First-principles data

| Crystal | Space group | Case | Functional | Remark | Result | lab value |
|---|---|---|---|---|---|---|
| Ga6TeSe3S2 | Cm, No. 8 | two-dimensional structure, 1L nanosheet | HSE06@PBE | doubtful | valence band maximum below the vacuum level 6.43 eV | - |
| pyrite-type PtSb2 | Pa-3 | neutral Sb vacancy, 24-atom cell | r2SCAN | - | density of electronic states g(E) within roughly 0.4 eV on either side of the Fermi level 0.249 states/eV per atom | - |
| baddeleyite (zirconium oxide) | - | (010) face, 7.9 Å thick | PBE | - | valence band maximum below the vacuum level 3.72 eV | - |
| RuNiGeSi(100) | P21, No. 4 | 9.4 Å thick | PET-OMat-S (machine-learned potential) | - | surface energy σ 1.45 J/m^2 | - |
| PdAu | R-3m, No. 166 | biaxially strained by +0.8% in the (0001) plane ({111} in cubic notation) | WC | - | density of electronic states g(E) within roughly 0.4 eV on either side of the Fermi level 0.636 states/eV per atom | - |
| ordered Sn0.5Ge0.5S1.5Se0.5 | P1, No. 1 | arsenic substituting for sulfur (As_S) (site 1 of 3), substituted fraction x = 1/18 | r2SCAN | - | ΔE_sub 1.44 eV | - |
| ZrTa2Si6 | C222, No. 21 | neutral vacancy on the silicon sublattice (V_Si) (10-fold site), periodic cell with 36 atoms | PBE | - | density of electronic states g(E) within roughly 0.4 eV on either side of the Fermi level 0.327 states/eV per atom | - |
| L12 Fe3Ge | - | - | PBEsol | - | density of electronic states g(E) within roughly 0.4 eV on either side of the Fermi level 0.826 states/eV per atom; spin polarisation in the vicinity of the Fermi level -49.62 %; maximum local spin moment 2.155 μB | ordered moment 2.2 μB (for Fe, by magnetisation measurements) |
| C14 ScFe2 | P63/mmc, No. 194 | copper substituting for iron (Cu_Fe) (site 1 of 2), with 12.5% copper | r2SCAN | - | density of electronic states g(E) within roughly 0.4 eV on either side of the Fermi level 0.666 states/eV per atom; spin polarisation in the vicinity of the Fermi level -29.59 %; total spin moment ms of the cell 11.9 μB; maximum local spin moment 2.348 μB | - |
| A-type lutetium(III) oxide(10-11) | - | 10.9 Å thick | MACE-MPA-0 (machine-learned potential) | - | surface energy σ 1.67 J/m^2 | - |
| Hf2ZrS6 | C2/m, No. 12 | two-dimensional structure, thickness of 2 layers | PBE+D3(BJ) | - | electron affinity χ 5.27 eV | - |
| ordered Sc0.4In0.4Al0.2N | R3m, No. 160 | neutral vacancy on the aluminum sublattice (V_Al), periodic cell with 40 atoms | PBEsol | - | mean radial displacement of the defect's first coordination shell (positive outward) 0.146 Å; maximum host-atom displacement Δr_max 0.178 Å | - |
| Pb3SnS4 | P4/mmm, No. 123 | thallium substituting for tin (Tl_Sn), substituted fraction x = 1/4 | PBEsol | - | ΔE_sub 0.31 eV | - |
| Al2NP | R-3m | C substituting for N, 1 in 7 | PBE+D3 | - | density of electronic states g(E) within roughly 0.4 eV on either side of the Fermi level 0.170 states/eV per atom | - |
| ordered W0.5Mo0.5SeTe | P3m1, No. 156 | neutral antisite molybdenum on the tellurium sublattice (Mo_Te) (next to 3 Mo), periodic cell with 24 atoms | rev-vdW-DF2 | - | total spin moment ms of the cell 2 μB; maximum local spin moment 1.236 μB | - |
| Ge2SiC | Cm, No. 8 | - | optB88-vdW | - | density of electronic states g(E) within roughly 0.4 eV on either side of the Fermi level 0.065 states/eV per atom | - |
| copper aluminium ditelluride | P3m1, No. 156 | chlorine substituting for tellurium (Cl_Te) (next to 3 Al and 1 Cu), with 5.56% chlorine | PBEsol | doubtful: the moment doesn't fit the electron count, so bands are partly filled on this k-mesh | total spin moment ms of the cell 0.712 μB; maximum local spin moment 0.102 μB | - |
| tritin tetranitride | P31c, No. 159 | sulfur substituting for nitrogen (S_N) (site 2 of 4), substituted fraction x = 1/16 | PBE | - | a-axis length 9.412 Å; lattice constant c 6.653 Å; mean distance between the dopant and its 3 nearest neighbours 2.494 Å; volume change per atom 4.673 % | - |
| Hf3ZrN4 | P4/mmm | Mo substituting for Zr, 1 in 4 | r2SCAN | - | ΔE_sub 3.08 eV | - |
| ordered In0.8Al0.2Sb | Cm, No. 8 | - | r2SCAN | - | atomic volume 33.9 Å³/atom | - |
| ordered Hf0.5Ti0.5C(10-10) | R-3m, No. 166 | 5.5 Å thick | PBEsol | - | ⟨dNN⟩ 2.037 Å; slab thickness d between the centres of the outermost atoms 4.295 Å; minimum nearest-neighbour distance 1.964 Å | - |
| BiSbSeTe2(010) | Cm, No. 8 | 6.4 Å thick | LAK | - | electron affinity χ 4.33 eV | - |
| TiSiC2 | P3m1 | (11-20) surface, 8.0 Å film | HSE06 | - | electron affinity χ 3.26 eV | - |
| Be3FeCoZn3 | P-4m2 | - | LDA | - | atomic volume 10.2 Å³/atom | - |
| ordered Sn0.25Ge0.25Si0.5O2 | P1, No. 1 | - | r2SCAN | doubtful: it includes the strain energy of another functional's geometry | E_mix (ref. GeSiO4 and SnSiO4, both C2) -5.851 meV atom⁻¹ | - |
| CdInGaO4 | Imma, No. 74 | - | SevenNet-0 (machine-learned potential) | - | E_f -1.56 eV atom⁻¹ | - |
| CrAu4(110) | I4/m, No. 87 | 13.8 Å thick | PBE | - | density of electronic states g(E) within roughly 0.2 eV on either side of the Fermi level 0.470 states/eV per atom; spin polarisation in the vicinity of the Fermi level 32.73 %; maximum local spin moment 3.408 μB | - |
| FeB-type zirconium monogermanide(100) | - | 14.0 Å thick | PBE | doubtful: it includes the strain energy of another functional's geometry | surface energy σ 2.04 J/m^2 | - |
| K2CuTiS4 | P-6m2, No. 187 | fluorine substituting for sulfur (F_S) (next to 3 Cu), substituted fraction x = 1/16 | PBEsol | - | mean distance between the dopant and its 3 nearest neighbours 3.074 Å; volume change per atom 1.092 % | - |
| ordered Sc0.5Ga0.5N(100) | Pmn21, No. 31 | 10.0 Å thick | AM05 | - | valence band maximum below the vacuum level 4.26 eV | - |
| WMoSO3 | - | sheet | TPSS | doubtful | electron affinity χ 4.01 eV | - |
| Pt2NiTe3 | C2/m, No. 12 | - | PBE | - | atomic volume 23.2 Å³/atom | - |